Formula  Symmetry  Case  Method  Bulk modulus [GPa]  experimental value
L12 Pd3Fe  Pm-3m  -  EAM (force field)  197  bulk modulus 183 GPa (atomically ordered cubic (Cu3Au type), high-pressure powder neutron diffraction)
Al2GaIn2Sb5  #160  -  GGA-PBE  43  -
FePd  #164  -  EAM (force field)  148  -
SeTeZn2  #156  -  PBE+D3  50  -
Ga3InS2Se2  #156  -  MACE-MPA-0+D3(BJ) (machine-learned potential)  36  -
zinc selenide  #186  at the lattice parameters of ZnS  PET-OMat-S (machine-learned potential)  110  unstrained ZnSe (F-43m): bulk modulus 64.9 GPa (polycrystal, ultrasonic pulse-echo overlap)
Fe2Mn2Ni3Pd  #99  -  PET-OMat-S (machine-learned potential)  158  -
AgAl5Ti2  #3  -  PET-OMat-S (machine-learned potential)  96  -